Calculated properties

* tetragonal YTaN2O (P4mm, No. 99), at the lattice parameters of LaTaN2O: HSE12 calculated smallest direct gap 2.348 eV; vs expt.: unstrained YTaN2O (alloy, Pnma): band gap 2.1 eV (diffuse reflectance)
* 4H-ZnS, uniaxial strain ε = -3% along [1-100]: HSE06 calculated smallest direct gap 3.271 eV; vs expt.: unstrained ZnS (4H, P63mc): band gap 3.85 eV
* tetragonal ordered Mg0.5Cd0.5S (P-4m2, No. 115): r²SCAN calculated smallest direct gap 2.472 eV
* BaSrSbBr (R3m), on the lattice of BaSrSbI: DSH calculated smallest direct gap 2.345 eV
* rhombohedral InGaAl3Sb5 (R3m, No. 160), (0001) biaxial strain, ε∥ = +3%, ε⊥ = 0: HSE06 calculated smallest direct gap 0.534 eV
* BaCuSeF (P4/nmm): LDA calculated smallest direct gap 1.255 eV; vs expt.: band gap 3.0 eV (298 K, bulk sample, undoped)
* CsLi2Br3 (P-4m2): r²SCAN calculated smallest direct gap 5.334 eV
* C6H6BrN (P21/m), at 6 GPa: HSE06+D3(BJ) calculated smallest direct gap 4.528 eV
* tetragonal La2LuAlO6 (I4/m, No. 87): B3LYP calculated smallest direct gap 5.191 eV, median energy of the optical transitions 10.62 eV
* hexagonal TiS2 (P63mc, No. 186): HSE12s calculated smallest direct gap 1.309 eV, hole mass (harmonic mean over directions) 0.276 m_e
* hexagonal Kr (P63/mmc, No. 194), uniaxial strain ε = +2% along [1-100]: HSE06+D3 calculated smallest direct gap 8.635 eV; vs expt.: unstrained Kr (solid, Fm-3m): band gap 11.6 eV (single crystal)
* orthorhombic Ga2S2ClI (Pmm2, No. 25): vdW-DF-C09 calculated smallest direct gap 0.731 eV
* monoclinic Ba2Sr2SnGeS8 (Pm, No. 6): ωB97X calculated smallest direct gap 8.229 eV
* monoclinic Li2CdSiSe3Te (Cm, No. 8), 0.5 GPa: HSE06 calculated smallest direct gap 2.541 eV
* Hf2ZrTiO8 (Pm): HSE06 calculated smallest direct gap 5.274 eV
* SrPbGe2O6 (Fm-3m), -0.75% uniaxial strain along [111]: SCAN0 calculated smallest direct gap 3.047 eV
* hexagonal Sr6Ca6SnSi5 (P-6, No. 174): HSE06 calculated smallest direct gap 0.373 eV
* hexagonal ZrS (P63mc, No. 186): GFN1-xTB (tight binding) (remark: doubtful: the gap is so narrow that the bands may be crossed or inverted) calculated smallest direct gap 0.158 eV
* monoclinic CaGe4O9 (C2, No. 5), -1% isotropic strain within the (010) plane: GW (G0W0 from r2SCAN) calculated smallest direct gap 5.856 eV
* orthorhombic CsRbAg2SSe (Amm2, No. 38): HSE06 calculated smallest direct gap 2.667 eV
* tetragonal K2LiScBr6 (I4/m, No. 87), +1.5% isotropic strain within the (001) plane: r2SCAN0 calculated smallest direct gap 5.557 eV
* rhombohedral CaBr2 (R-3m, No. 166), at the lattice parameters of SrBr2: HSE06 calculated smallest direct gap 5.239 eV
* tetragonal Rb2ScAlF4Cl4 (I4/mmm, No. 139): HSE06 calculated smallest direct gap 6.131 eV
* orthorhombic Ga2TaSbO8 (Cmmm, No. 65), 6 GPa: r2SCAN0 calculated smallest direct gap 4.814 eV
* orthorhombic Ti2N2S (Cmc21, No. 36), uniaxial strain ε = -1% along [001]: evGW0@PBEsol calculated smallest direct gap 3.152 eV
* RbLi2LaCl6 (R-3): DD-RSH-CAM calculated smallest direct gap 8.973 eV
* triclinic C2H8ClNOPb (P-1, No. 2): PBEsol+D3(BJ) calculated smallest direct gap 2.623 eV
* cyclododecasulfur (S), -1.5% isotropic strain within the (001) plane: evGW0@r2SCAN calculated smallest direct gap 3.896 eV
* orthorhombic Ag3BrI2 (Imm2, No. 44): MS-PBEl calculated smallest direct gap 1.578 eV
* rhombohedral LiBaCa3B3N6 (R-3m, No. 166), at the lattice parameters of LiBaSr3B3N6: r²SCAN calculated smallest direct gap 3.227 eV
* anti-K2NiF4-type Ca4As2O: r²SCAN calculated smallest direct gap 1.822 eV
* K4CdCl6 (R-3c): GW (G0W0 from r2SCAN) calculated smallest direct gap 6.970 eV